Within r2SCAN, Cd1 Cu2 S3 Si1 Te1 (Cm) is found to have a density of 4.83 g/cm³, an energy above competing phases of 58 meV/atom and a cohesive energy of 3.58 eV/atom.
Within r2SCAN, the (01-15) surface of Tb2SeS (R3m) is found to have a surface energy of 0.88 J/m².
Fe1 In3 (P4_2/mnm) was studied in r2SCAN, where its largest atomic moment equals 2.36 μB, its magnetisation equals 0.27 T, its size of the spin polarisation at Fermi level equals 84 % and its lead of parallel spins over the best other order equals 26 meV per magnetic atom.
Within r2SCAN, O8 Si1 Ti3 (P-43m) is found to have a formation energy of -3.08 eV per atom.
Within r2SCAN, tetragonal zircon BiVO4 (I41/amd) is found to have a lattice thermal conductivity along a at 300 K by the Boltzmann equation in r2SCAN of 1.57 W/(m K), a lattice thermal conductivity along b at 300 K by the Boltzmann equation in r2SCAN of 1.57 W/(m K), a lattice thermal conductivity along c at 300 K by the Boltzmann equation in r2SCAN of 2.48 W/(m K), a free path beyond which half of the heat is carried at 300 K by the Boltzmann equation in r2SCAN of 3.9 nm, a mean lattice thermal conductivity with one isotope of each element at 300 K by the Boltzmann equation in r2SCAN of 1.88 W/(m K) and a share of the heat-carrying phonons' scattering that is by four-phonon collisions at 300 K by the Boltzmann equation in r2SCAN of 19.0 %. In experiments on BiVO4 (C2/c), the thermal conductivity is 1.74 W/(m K) (polycrystal, 96% dense, 295 K, laser flash diffusivity with DSC heat capacity).
Within HSE06, Pb1 Si1 Te2 (Pm) is found to have a calculated least direct gap of 0.90 eV.
Nb4 Si5 V2 (Ibam) was studied in r2SCAN, where its ratio of the second-greatest to the greatest of the three principal plasma energies equals 0.86, its share of sunlight that a flat surface absorbs equals 44 %, its transmittance of daylight through a film 200 nm thick equals 0.00 %, its plasmonic quality −ε1/ε2 at 555 nm equals 0.00, its reflectance at 555 nm equals 49 % and its contrast of the reflectance between polarisations at 555 nm equals 5 points.
Within r2SCAN+rVV10, sillenite Bi12AlO20(111) is found to have a surface energy of 0.64 J/m².
In1 Pd2 Se3 (P-3m1) was studied in phonons alone in r2SCAN, at 300 K, where its mean free path of electrons at 300 K in r2SCAN equals 5.3 nm.
O3 Ti1 Tl2 (Pnma) was studied in r2SCAN+U, where its share of the heat-carrying phonons' scattering that is by four-phonon collisions at 300 K by the Boltzmann equation in r2SCAN+U equals 18.2 %.
Within r2SCANh, of the electrons alone, at long wavelengths, O15 Sr5 Ta4 (P-3m1) is found to have a birefringence of 0.093 and a refractive index of 2.010.
Er5 P4 S1 (I4/m) was studied in r2SCAN, where its shear modulus equals 71 GPa and its Young's modulus equals 172 GPa.